DFT results

When ZrHfSe2Te2 [P2/m] is calculated with rev-vdW-DF2, the volume is 28.5 Å³/atom.

We ran SCAN on Li4Mg3ZnAs4 [P-43m] and found that its volume is 18.8 Å³/atom.

We ran EAM (force field) on MgZr2Ti [P4/mmm] and found that its volume is 21.1 Å³/atom.

When vulcanite cupric telluride ((001)-plane biaxial strain: +4.5%) is calculated with rVV10, the volume is 24.3 Å³/atom. Experimentally, unstrained CuTe (Pmmn) has a volume of 22.45 Å³/atom (diffraction).

When Zr2ZnN [C2/m] is calculated with HSE06, the volume is 16.1 Å³/atom.

When YCoSi [P4/nmm] is calculated with HISS (remark: doubtful: it relaxed to a cell whose proportions differ from the given one's by over 8%), the volume is 18.6 Å³/atom.

When BaCu2GeSe4 [I222] ((001)-plane biaxial strain: -0.75%) is calculated with r²SCAN+rVV10, the volume is 25.1 Å³/atom.

We ran PBEsol on B19 TiPt (uniaxially strained by +4.5% along [001]) and found that its volume is 15.4 Å³/atom. As measured, unstrained TiPt (Pm-3m) has a volume of 16.26 Å³/atom (diffraction).

When Ti2NbIn [P4/mmm] is calculated with r²SCAN, the volume is 18.3 Å³/atom.

When Rb2Ag2SeTe [P-6m2] ((10-10)-plane biaxial strain: -3%) is calculated with LDA, the volume is 28.2 Å³/atom.

When MgZn2CdTe4 [Pm] is calculated with MS-PBEl, the volume is 31.9 Å³/atom.

We ran r²SCAN+D3(BJ)-ATM+SOC on HfVSn [I4/mmm] and found that its volume is 18.9 Å³/atom.

When A15 V3Au ((001)-plane biaxial strain: +1.2%) is calculated with r²SCAN+SOC, the volume is 14.4 Å³/atom. Experimentally, unstrained V3Au (Pm-3m) has a volume of 15.57 Å³/atom (diffraction).

When VIrMn [P63/mmc] is calculated with SevenNet-0 (machine-learned potential), the volume is 12.8 Å³/atom.

When SnSeTe [P-3m1] is calculated with rVV10, the volume is 29.3 Å³/atom.

We ran PET-OMat-S (machine-learned potential) on Y3HfN4 [Cmmm] and found that its volume is 13.8 Å³/atom.

When zinc-blende indium monoantimonide [F-43m] is calculated with SCAN, the volume is 34.5 Å³/atom. In the lab, it shows a volume of 34.12 Å³/atom (diffraction).

We ran LAK on CaRuIrSi2 [I-4m2] and found that its volume is 17.0 Å³/atom.

When TiMnNiAl [F-43m] is calculated with PBEsol, the volume is 12.3 Å³/atom.

When Na4Ni3Pd3 [Cm] is calculated with r²SCAN (remark: doubtful), the volume is 18.8 Å³/atom.

We ran r²SCAN on Cu2ZnBr4 [I-42m] and found that its volume is 25.4 Å³/atom.

We ran PBEsol on MgLa2 [Cmcm] and found that its volume is 31.6 Å³/atom.

When ScZr2Zn6 [P6/mmm] is calculated with TM (remark: doubtful: the cell isn't fully relaxed), the volume is 16.6 Å³/atom.

When Sr2PdTeO6 [C2/m] is calculated with PBEsol, the volume is 13.7 Å³/atom.